* Er2Ba3P4S16 (space group Pbcn), on the r2SCAN structure: HSE06 (remark: 4f levels left out) calculated minimum direct band gap 3.43 eV
* Nb2CaO6 (space group Pbcn): PBE calculated minimum direct band gap 3.83 eV
* ZnBaF4 (space group Cmc2_1): PBE0 calculated minimum direct band gap 7.91 eV
* Rb4Ge(P2Se6)2 (space group Pca21), on the r2SCAN+rVV10 structure: PBEsol-1/2 calculated minimum direct band gap 1.71 eV
* CsSbS2 (space group P21/c), on the r2SCAN+rVV10 structure: G0W0@r²SCAN calculated minimum direct band gap 3.31 eV
* cubic Mg2Ge: r²SCAN0 calculated minimum direct band gap 2.68 eV [expt.: smallest direct gap = 1.6 eV (fluorite, Γ15 to Γ1 transition, from optical spectra)]
* Nb2CuTl3Se12 (space group P2_1/c): optB88-vdW calculated minimum direct band gap 0.96 eV
* C (space group Fd-3m): HSE06 calculated minimum direct band gap 7.04 eV [expt.: smallest direct gap = 7.06 eV (extrapolated to 0 K, by spectroscopic ellipsometry, on type IIa diamond, or 7.14 eV by another analysis of the spectra)]
* AlScO3 perovskite (space group Pnma): r²SCAN0 calculated minimum direct band gap 7.97 eV
* ZnCaOS (space group P6_3mc), on the r2SCAN structure: an optimally tuned hybrid with spin-orbit coupling calculated minimum direct band gap 4.92 eV [expt.: band gap = 3.7 eV (hexagonal)]
* marcasite-type RuAs2 (space group Pnnm): BEEF-vdW calculated minimum direct band gap 0.78 eV
* CaF2 (space group Fm-3m): HSE06+D3 calculated minimum direct band gap 9.80 eV [expt.: smallest direct gap = 12.1 eV (far-UV reflectance)]
* NaSb (space group P2_1/c), on the r2SCAN+rVV10 structure: DD-r²SCANH with spin-orbit coupling calculated minimum direct band gap 1.22 eV [expt.: band gap = 0.8 eV (monoclinic, approximate)]
* rock-salt CsF (space group Fm-3m): HSE06+D3 calculated minimum direct band gap 7.49 eV
* α-GeSe, on the r2SCAN+rVV10 structure: QSGW calculated minimum direct band gap 1.73 eV [expt.: smallest direct gap = 1.21 eV (orthorhombic layered, 300 K, photoreflectance)]
* γ-Si3N4 (space group Fd-3m), on the r2SCAN structure: HISS calculated minimum direct band gap 5.58 eV [expt.: band gap = 5.05 eV]
* orthorhombic perovskite HfSrO3 (space group Pnma), on the r2SCAN structure: QSGW calculated minimum direct band gap 7.97 eV [expt.: HfSrO3 (Pnma): band gap = 6.1 eV (film, spectroscopic ellipsometry)]
* SrO2 (space group I4/mmm): vdW-DF3-opt2 calculated minimum direct band gap 2.97 eV
* beta-RuP4, on the r2SCAN structure: CAM-B3LYP calculated minimum direct band gap 4.91 eV [expt.: band gap = 0.64 eV (h, triclinic, powder, 400 to 550 K, thermal gap, twice the resistivity activation energy, resistivity vs temperature)]
* Dy2S3 (space group Pnma), on the r2SCAN structure: B3LYP (remark: 4f levels left out) calculated minimum direct band gap 2.01 eV [expt.: band gap = 1.77 eV (orthorhombic)]
* A-type Pr2O3 (space group P-3m1), on the r2SCAN structure: HLE17 (remark: 4f levels left out) calculated minimum direct band gap 4.95 eV
* LiGaSe2 (space group Pna21), on the r2SCAN structure: HSE06 with spin-orbit coupling calculated minimum direct band gap 3.09 eV [expt.: band gap = 3.3 eV (powder, diffuse reflectance)]
* PdI2O6 (space group Pbca), on the r2SCAN+rVV10 structure: GLLB-SC calculated minimum direct band gap 2.46 eV
* ZnWO4 (space group P2/c), on the r2SCAN structure: DD-r²SCANH with spin-orbit coupling calculated minimum direct band gap 5.07 eV
* rock-salt BaO (space group Fm-3m), on the r2SCAN structure: an optimally tuned hybrid with spin-orbit coupling calculated minimum direct band gap 3.97 eV [expt.: smallest direct gap = 3.98 eV (NaCl type, single crystal, 2 K, direct gap at X point)]
* ZnEr2BaO5 (space group Pnma): B3LYP (remark: 4f levels left out) calculated minimum direct band gap 5.09 eV
* cubic CaTiO3 (space group Pm-3m): PBE0 calculated minimum direct band gap 4.66 eV [expt.: CaTiO3 (orthorhombic perovskite, Pnma): smallest direct gap = 3.5 eV (Gamma-Gamma, approximate)]
* cubic spinel In2CdO4: RPBE calculated minimum direct band gap 0.98 eV
* CsOH (space group Cmc2_1): HSE06+D3 calculated minimum direct band gap 5.62 eV
* strontianite (SrCO3): revPBE calculated minimum direct band gap 4.60 eV
* β-CdTeO3, on the r2SCAN structure: PBE0 calculated minimum direct band gap 4.65 eV
* orthorhombic GeS, on the r2SCAN+rVV10 structure: G0W0@r²SCAN calculated minimum direct band gap 1.86 eV [expt.: smallest direct gap = 1.7 eV (single crystal, 20 K, photoreflectance)]